Simulation summary

Sn5Ge2Si5 (space group P3m1, trigonal) by PBEsol -> calculated band gap Eg 0.00 eV
MoReS4, sheet, +1.2% biaxial strain in its plane by PBE -> calculated band gap Eg 0.00 eV
MoRu2IrO8 (space group Imm2, orthorhombic), at p = 10 GPa by PBEsol -> calculated band gap Eg 0.00 eV
Ga3P2As (space group Imm2, orthorhombic), uniaxial [001] strain of +2.4%, laterally clamped by HSE06@PBE -> calculated band gap Eg 1.58 eV
Hf3Nb3C5 (space group Cm), -2% biaxial strain in the (100) plane by PBE -> calculated band gap Eg 0.00 eV
rocksalt YSb, in the unit cell of YBi by TPSS -> calculated band gap Eg 0.00 eV
Na2KS3 (space group Amm2, orthorhombic) by HSE06@PBE -> calculated band gap Eg 2.18 eV
TaNbO5 (space group P1, triclinic) by PBE (remark: doubtful: the cell's symmetry or starting geometry may have kept it from a lower structure) -> calculated band gap Eg 1.78 eV
InGa2Sb2As (space group Imm2, orthorhombic), in the unit cell of InAl2Sb2As by PBEsol -> calculated band gap Eg 0.00 eV
Hg2InAs (space group P63/mmc, hexagonal), at p = 2 GPa by PBEsol -> calculated band gap Eg 0.00 eV
rhombohedral BaTiO3 (space group R3m) by GW (G0W0 from LDA) -> calculated band gap Eg 3.98 eV; vs experiment: BaTiO3 (perovskite, P4mm): band gap 3.3 eV (approximate)
WMoS4 (space group P-6m2, hexagonal), +1% uniaxial strain parallel to [11-20] by HSE06@PBE -> calculated band gap Eg 1.39 eV; vs experiment: unstrained WMoS4 (alloy, P63/mmc): band gap 1.4 eV (photoluminescence at ambient conditions)
Mg2SnSiO6 (space group R3, rhombohedral), +2.4% uniaxial strain parallel to [0001] by HSEsol -> calculated band gap Eg 4.98 eV
Pb2ZrSnO6 (space group Amm2, orthorhombic) by LAK -> calculated band gap Eg 2.96 eV
ScAl3C3 (space group P63/mmc, hexagonal) by r2SCAN -> calculated band gap Eg 0.28 eV
InGaAl2N4 (space group Cm, monoclinic), under biaxial strain of +2% in the (001) plane, other dimensions fixed by HSE06@PBE -> calculated band gap Eg 2.72 eV
In2AsSb (space group P-4m2, tetragonal), under biaxial strain of -2.25% in the (100) plane, other dimensions fixed by r2SCAN -> calculated band gap Eg 0.00 eV; vs experiment: InAs0.50Sb0.50 (alloy, zinc blende, F-43m): band gap 0.11 eV (film, 5 K, magneto-infrared transmission)
MnCo (space group R-3m), +1% uniaxial strain along [11-20] by PBE -> calculated band gap Eg 0.00 eV
PdSeS (space group Pca21), +1.5% biaxial strain in the (001) plane by PBE -> calculated band gap Eg 0.00 eV; vs experiment: unstrained PdSeS (PdS2 type): band gap 0.65 eV
Pt4Bi7Sb (space group R3, rhombohedral) by revTPSS -> calculated band gap Eg 0.00 eV
InGaAl3N5 (space group R3m, rhombohedral), -2% (0001) biaxial strain by r2SCAN -> calculated band gap Eg 1.47 eV
Zr8Mo4CN3 (space group P-3m1, trigonal) by r2SCAN+D3(BJ)-ATM+SOC -> calculated band gap Eg 0.00 eV
Hf2Si2SO7 (space group Cm), +1.8% shear strain between [100] and [010] by HSE06@PBE -> calculated band gap Eg 4.93 eV
KNaTa2O6 (space group P4/mmm, tetragonal), -1.2% (110) biaxial strain by PBE0@PBE -> calculated band gap Eg 4.62 eV